First-principles data

formula; space group; system; method; result; expt.
tetragonal scheelite BiVO4; -; under biaxial strain of +1% in the (001) plane; r2SCAN; "strain energy 1.780 meV atom⁻¹; ⟨σ∥⟩ (tension positive) 2.213 GPa"; -
CsCl-type RhIn; Pm-3m; -; r2SCAN; average volume per atom 16 Å^3/atom; volume 16.32 Å³/atom (diffraction)